First-principles data

orthorhombic ordered Cd0.75Hg0.25S0.75Se0.25 (space group Amm2, #38) / CAM-B3LYP / theoretical widest gap near the Fermi level 3.846 eV / theoretical gap between filled and empty levels 3.846 eV
w-indium nitride, Mn replacing In (Mn_In), dopant: Mn, 6.25% / HSE06 hybrid DFT (remark: doubtful) / theoretical widest gap near the Fermi level 0.489 eV; vs expt.: undoped InN (P63mc): band gap = 0.7 eV (300 K, direct)
ilmenite-type MgGeO3 (space group R-3) / HSE12s / theoretical widest gap near the Fermi level 6.208 eV / theoretical gap between filled and empty levels 6.208 eV; vs expt.: MgGeO3 (Pbca): optical gap = 5.68 eV (polycrystal, 295 K, diffuse reflectance)
MgHgS2 (space group Cm), Au substituting for Mg (site 2 of 2), 1 in 8 / N12-SX / theoretical widest gap near the Fermi level 0.893 eV / theoretical gap between filled and empty levels 0.893 eV / net spin moment of the cell 1 μB / largest spin moment on one atom 0.318 μB
rhombohedral LaCsTe2 (space group R-3m, #166), neutral Cs vacancy (V_Cs), calculated in a cell of 28 atoms / DFT (PBEsol) / theoretical widest gap near the Fermi level 1.643 eV / theoretical gap between filled and empty levels 0.000 eV
orthorhombic Ni3Cs2S4 (space group Fmmm, #69), neutral S on the Ni site (S_Ni) (site 2 of 2), calculated in a cell of 36 atoms / RS-DDH / theoretical widest gap near the Fermi level 2.528 eV / theoretical gap between filled and empty levels 2.528 eV
cubic ZrMg6O8 (space group Fm-3m, #225), Se replacing O (Se_O) (5-fold site), 1 out of 32 / DD-r2SCANH / theoretical widest gap near the Fermi level 6.260 eV / theoretical gap between filled and empty levels 6.260 eV
Cs4KLiFe2F12 (space group R-3m), Pb substituting for Fe, 1 in 4 / DSH (remark: doubtful) / theoretical widest gap near the Fermi level 3.763 eV
triclinic SnZnCu2SSe3 (space group P1, #1), Pb replacing Sn (Pb_Sn), 1 out of 4 / HSE06 hybrid DFT (remark: doubtful) / theoretical widest gap near the Fermi level 0.365 eV; vs expt.: Cu2ZnSn(S0.25Se0.75)4 (alloy, kesterite, I-4): optical gap = 1.1 eV (film, solar cell absorber, S/(S+Se) ratio by EDS, external quantum efficiency)
scheelite-type yttrium orthovanadate / M06-2X / theoretical widest gap near the Fermi level 7.855 eV / theoretical gap between filled and empty levels 7.855 eV; vs expt.: YVO4 (zircon, I41/amd): band gap = 3.8 eV (single crystal, optical absorption and reflectance)
tetragonal GaCuSiSe4 (space group I-4, #82) / GAM / theoretical widest gap near the Fermi level 1.298 eV / theoretical gap between filled and empty levels 1.298 eV
Cs2SiH6 (space group Fm-3m), neutral H interstitial, 36-atom cell / HSE06 hybrid DFT / theoretical widest gap near the Fermi level 2.407 eV / theoretical gap between filled and empty levels 0.752 eV / net spin moment of the cell 1 μB / largest spin moment on one atom 0.101 μB